DFT results

compound  case  theory  V/N [Å³ per atom]  observed
orthorhombic InVO4  -1.6% [100] uniaxial strain  LDA  13.2  unstrained InVO4 (Cmcm): volume = 13.53 Å³/atom (diffraction)